With PET-OMat-S (machine-learned potential), we obtain for monoclinic ordered Sr2CaSn0.5Ge0.5Te4 (#12) a shear modulus (Hill average) of 21.91 GPa, a Young's modulus (Hill average) of 54.48 GPa, a highest zone-centre vibration of the computed cell of 175.6 cm⁻¹, an energy of mixing from Sr2CaSnTe4 and Sr2CaGeTe4 in the P2/m structure of 1.496 meV/atom, a Poisson's ratio (Hill average) of 0.243 and a longitudinal speed of sound in a polycrystal of 3.634 km/s. With hybrid DFT (HSE06), we obtain for a Bi_{Cu} center in chalcopyrite copper indium sulfide (#122) (1/8 substitution) (remark: doubtful: it includes the strain energy of another functional's geometry) a substitution energy of 2.78 eV. Calculations on a Ti_{Hf}[0] center in tetragonal HfTiGe (#129) (supercell of 24 atoms) with HISS yield a density of states within about 0.4 eV of the Fermi level of 0.554 states/eV per atom. Calculations on the (010) facet of monoclinic Sc5ZrN6 (#12) (14.3 Å slab) with rMS-RPBEl (remark: doubtful: it includes the strain energy of another functional's geometry) yield a surface energy of 2.66 J/m2. With vdW-DF2, we obtain for a La_{Ga}[0] center in orthorhombic La2Cu3Ga (#69) (supercell of 36 atoms) a density of states within about 0.4 eV of the Fermi level of 0.887 states/eV per atom. Calculations on the (11-20) facet of hexagonal SrZnOTe (#186) (6.2 Å slab) with r²SCAN+D4 yield an electron affinity of 2.07 eV. Calculations on a sheet of Mo2SSeTe2 (C2/m) (2 layers) with r²SCAN+D3(BJ) yield a theoretical band gap of 0.57 eV. With GAM, we obtain for MgPtPdGe (F-43m) a density of states within about 0.4 eV of the Fermi level of 0.448 states/eV per atom. Calculations on a Ge_{Si}[0] center (site 4 of 7) in monoclinic Sn2Ge3Si7 (#6) (supercell size: 24 atoms, reference: pure elements) with SCAN (remark: doubtful: it includes the strain energy of another functional's geometry) yield a formation energy of -0.12 eV. Calculations on monoclinic tin monosulfide (SnS) (#11) with r²SCAN+rVV10 yield a volume of 23.9 Å³/atom. As measured, SnS (Pnma) has a volume of 24.31 Å³/atom (diffraction). With PET-OMat-S (machine-learned potential), we obtain for orthorhombic Hf2ZrNi4Si4 (#71) a shear modulus (Hill average) of 104.2 GPa, a Young's modulus (Hill average) of 259.6 GPa, a Poisson's ratio (Hill average) of 0.246, a longitudinal speed of sound in a polycrystal of 6.037 km/s, a transverse speed of sound in a polycrystal of 3.504 km/s and an elastic Debye temperature of 478.6 K. Calculations on the (010) facet of monoclinic Pd6AuSb2 (#12) (4.1 Å slab) with DFT (r2SCAN) yield a theoretical band gap of 0.00 eV. With AM05, we obtain for the (010) surface of ZrInSb2 (Amm2) (5.9 Å film) a work function of 3.92 eV. With DFT (r2SCAN), we obtain for the (010) facet of monoclinic ordered Sn0.5Ge0.5Te (#8) (10.7 Å slab) a theoretical band gap of 0.69 eV. With HSEsol, we obtain for the (100) facet of triclinic Rb2AgPS4 (#2) (11.5 Å slab) (remark: doubtful: it includes the strain energy of another functional's geometry) a surface energy of 0.23 J/m2. Calculations on the (100) facet of double perovskite strontium copper tungstate (8.0 Å slab) with DFT (r2SCAN) yield a surface energy of 1.09 J/m2.